Calculations on monoclinic Ca1 S3 Sr1 Zn1 in C2/c with r2SCAN yield a lowest optical-branch frequency at the BZ center (negative for an imaginary mode) of -159.1 cm^-1, a mean electronic dielectric constant ε∞ of 5.257 and a directionally averaged long-wavelength refractive index of 2.293.
With PBEsol, we obtain for tetragonal Mg1 Na1 Rb1 Se2 in I-4m2 a hole effective mass (harmonic mean over directions) of 1.106 m0, a polycrystalline shear modulus in the Voigt-Reuss-Hill approximation of 8.63 GPa, a Hill-averaged Young's modulus of 22.67 GPa, a C11 of 47.10 GPa and a C12 of 11.00 GPa.
Calculations on FeSi-type CoSi (+2.4% uniaxial strain along [110]) with r2SCAN yield a lowest optical-branch frequency at the BZ center (negative for an imaginary mode) of 195.4 cm^-1.
Calculations on inverse spinel Mg2SnO4 in Imma with r2SCAN yield a ΔHf of -2.50 eV/atom.
Calculations on Ba2MgO3 in Immm with LDA yield a mean atomic volume of 16.4 A^3/atom.
Calculations on rhombohedral S2 Zr1 in R-3m (+2% biaxial strain in the (0001) plane, other dimensions held) with r²SCAN+D3(BJ) yield a ⟨dNN⟩ of 2.580 Å, a minimum first-shell distance around Zr of 2.580 Å and a distance from Zr to its farthest first-shell neighbor of 2.580 Å.
With PBEsol, we obtain for tetragonal C4 Ca1 O4 in I4_1/amd a calculated minimum direct band gap of 3.814 eV.
Calculations on tetragonal Be1 Ca1 F4 in I4_1/a (+5.4% shear strain between [110] and [001]) with PBEsol yield a total (electronic + ionic) dielectric constant of 7.7.
With HISS, we obtain for Pb2SiO4 in I4/mmm a calculated minimum direct band gap of 3.461 eV and a hole effective mass (harmonic mean over directions) of 0.703 m0.
Calculations on hexagonal As1 Ga2 Ti6 in P-62m with HSE12s yield an electronic density of states near the Fermi level (within about 0.2 eV) of 0.561 states/eV per atom.
Calculations on tetragonal Cu1 Ti2 W1 in P4/mmm with WC yield a calculated E_gap of 0.00 eV.
Calculations on orthorhombic Hf1 N2 Ti2 in Immm (at 2.5 GPa) with r2SCAN (remark: without LO-TO splitting) yield a top zone-centre optical mode of 615 cm^-1.
Calculations on FeNbF6 in Fm-3m (+1% biaxial strain in the (001) plane) with PBEsol yield a calculated density of 3.370 g/cm³, a ⟨dNN⟩ of 1.975 Å, a minimum first-shell distance around Fe of 2.013 Å, a distance from Fe to its farthest first-shell neighbor of 2.062 Å and a lattice strain perpendicular to the (001) planes of -0.378 %.
Calculations on monoclinic As1 Cd2 Ge2 P2 Sb1 in C2 (on the lattice of Cd2Sn2AsP2Sb) with PBEsol yield a lowest optical-branch frequency at the BZ center (negative for an imaginary mode) of 53.33 cm^-1.
With r2SCAN, we obtain for ZrGeO4 in Cmmm (+3% biaxial strain in the (001) plane) a distance from Zr to its farthest first-shell neighbor of 2.195 Å and a lattice strain perpendicular to the (001) planes of -1.751 %.
With evGW0@PBEsol, we obtain for tetragonal KN3 (-3% uniaxial strain along [100]) a calculated minimum direct band gap of 7.539 eV.
Calculations on trigonal Bi2 Sb1 Sc3 in P-3m1 with HSE03+SOC yield a mean atomic volume of 26.3 A^3/atom.
With PBEsol, we obtain for tetragonal Ga1 Hf3 Zn2 in P4/mmm a K0 of 121 GPa.
With WC, we obtain for zinc-blende ZnS (+3% uniaxial strain along [110]) a calculated E_gap of 1.85 eV. In the lab, unstrained ZnS (F-43m) shows a band gap of 3.7 eV (295 K, optical transmission).
With r2SCAN, we obtain for trigonal N1 Sc6 Sn2 in P-3m1 a ΔHf of -0.94 eV/atom.
Calculations on triclinic Ag1 Cd1 Cu1 S3 Se1 Sn1 in P1 (+1.5% biaxial strain in the (010) plane) with LDA yield an E_strain of 2.236 meV atom⁻¹ and a ⟨σ∥⟩ (tension positive) of 1.070 GPa.
Calculations on TaWS2Te2 in P3m1 with rev-vdW-DF2 (remark: without LO-TO splitting) yield a top zone-centre optical mode of 369 cm^-1.
Calculations on tetragonal Cu1 Ni1 Zn2 in P4/mmm with PBEsol yield a room-temperature resistivity of 5.5 μΩ-cm.
With HISS+SOC, we obtain for orthorhombic Cu1 Ru4 Ta3 in Pmmm a calculated E_gap of 0.00 eV.
With HISS, we obtain for monoclinic Ag2 In2 S1 Se3 in C2 a Debye temperature derived from elastic moduli of 194.3 K.
Calculations on fluorite-type CoSi2 in Fm-3m with PBEsol+DMFT yield a maximum PM-phase persistent d-shell moment of 0.037 μB, a maximum short-time (τ = 0) d-shell moment of 1.273 μB and a mass enhancement factor of 1.109.
With PBEsol, we obtain for rhombohedral Al1 In1 Te3 in R3c a C44 of 13.85 GPa, a VRH Poisson's ratio of 0.349, an isotropic aggregate VP of 3.554 km/s, a speed of sound (shear waves, polycrystal) of 1.712 km/s and a Debye temperature derived from elastic moduli of 186.4 K.
Calculations on trigonal C2 Ge1 Mo1 in P3m1 (on the lattice of MoSiC2) with vdW-DF-C09 yield an electronic density of states near the Fermi level (within about 0.2 eV) of 0.389 states/eV per atom.
Calculations on tetragonal Cu1 Zn1 Zr2 in P4/mmm with AM05 yield a mean atomic volume of 17.3 A^3/atom.
Calculations on tetragonal O4 Pb3 Sr1 in I4mm with MACE-MPA-0 (machine-learned potential) yield a ΔHf of -1.58 eV/atom.
With HSE06, we obtain for cubic Al1 Nb1 O6 Pb1 Sr1 in F-43m (remark: doubtful: the cell and its end members may not have kept one structure) a mixing energy relative to Sr2AlNbO6 and Pb2AlNbO6 in the Fm-3m structure of -0.470 meV atom⁻¹.
With rMS-RPBEl, we obtain for monoclinic As2 In4 N1 Sb1 in Pm a ΔHf of 0.06 eV/atom.